Calculated properties

Crystal; Symmetry; Theory; Volume [Å³/atom]; experiment
Ga2Ta6Ge9As; C2, monoclinic; r2SCAN; 16.0; -
PdBiTe; P3m1, trigonal; vdW-DF-cx; 25.2; -
NiCuSb2; P-3m1; r2SCAN; 18.3; volume 18.26 Å³/atom (diffraction)
Al3PtBa; I4mm, tetragonal; r2SCAN; 22.1; -
RhNiY2Sb2; I-42d, tetragonal; r2SCAN; 22.2; -
FeCaSiO5; C2/c, monoclinic; r2SCAN; 11.0; -
Ta18GdLi17CO35; Cm, monoclinic; r2SCAN; 9.8; -
ZnTiRuO6; Cmmm; r2SCAN; 10.5; -
SnIr2Te; Pmmn, orthorhombic; r2SCAN; 19.8; -
Os2B3; P63/mmc, hexagonal; r2SCAN; 9.6; -
FeNbSi2; Pbam, orthorhombic; r2SCAN; 13.1; -
Cu19Ba2Li9; P-3m1, trigonal; r2SCAN+rVV10; 17.2; -
Al4CO4; Cc, monoclinic; r2SCAN; 11.8; Al4CO4 (Cmc21): volume 12.46 Å³/atom (diffraction)
VMn4N5; P4/nmm, tetragonal; r2SCAN; 9.1; -
Mg7Be15Ga2Te24; P1; HSEsol; 25.4; -
Ga2Ba6TeO12; C2/m, monoclinic; r2SCAN+rVV10; 15.5; -